RbGe3TaO9 (P-6c2): calculated and measured properties

Highest zone-center phonon (calculated without LO-TO splitting). Calculations give 991 cm⁻¹ with r2SCAN. In the lab it is 983 cm⁻¹ (powder, Raman).

Volume. Calculations give 15.77 Å³/atom with r2SCAN and 15.56 Å³/atom with r2SCAN+rVV10. Experiment gives 15.51 Å³/atom (diffraction).